First-principles data

rhombohedral Al3In2N5 (space group R3m), +2% biaxial strain parallel to (0001) by DFT (PBEsol) -> electron band mass 0.16 m_0
BP (space group R-3m) by DFT (PBEsol) -> V/N 11.8 Å^3/atom; vs measured: BP (F-43m): volume = 11.77 Å³/atom (diffraction)
fcc iridium by DFT (PBEsol) -> density 22.65 g cm⁻³, mean nearest-neighbour (NN) spacing 2.711 Å, unit-cell edge length a 3.834 Å, avg. NN distance at the Ir site (12 neighbors) 2.711 Å; vs measured: density = 22.5 g/cm³ (cubic), a = 3.84 Å
monoclinic AlGa5As6 (space group Cm) by DFT (PBEsol) -> formation energy -0.32 eV atom⁻¹